Simulation summary

| compound | symmetry | case | method | remark | result | experiment |
|---|---|---|---|---|---|---|
| Cd₂GeSe₄ | #39 | - | PBEsol | - | electronic DOS in a window of about ±0.4 eV centered on the Fermi energy 0.096 states/eV per atom | - |
| Ca₂LiZn₃Al₄ | #115 | - | r2SCAN+rVV10 | - | V/N 19 Å³ per atom | - |
| C₁₄H₁₂O₈S₄ | #2 | uniaxial strain ε = -1% along [001] | r2SCAN+D3(BJ) | - | V/N 11 Å³ per atom | unstrained C14H12O8S4 (P-1): volume = 11.43 Å³/atom (100 K, diffraction) |
| LaNiCuSi₂ | #129 | (001)-plane biaxial strain: +1.5%, cell clamped out of plane | r2SCAN | - | average distance from each atom to its closest neighbor 2.560 Å; min. Cu–1NN distance 2.477 Å; longest Cu bond length in the first coordination shell 2.477 Å | - |
| PbCu₂GeO₄ | #23 | - | mBJ | - | calculated bandgap energy 0.9 eV | - |
| MgCrF6 | R-3 | - | RPA@PBEsol | doubtful: it includes the strain energy of another functional's geometry | E_form -2.9 eV atom⁻¹ | - |
| Ru₃MoN₂ | #156 | - | PBEsol | - | E_form 0.3 eV atom⁻¹ | - |
| Mg₂Cd₄Se₅S | #1 | - | PET-OMat-S (machine-learned potential) | without LO-TO splitting | highest phonon wavenumber at q = 0 (without LO–TO splitting) 305 cm^-1 | - |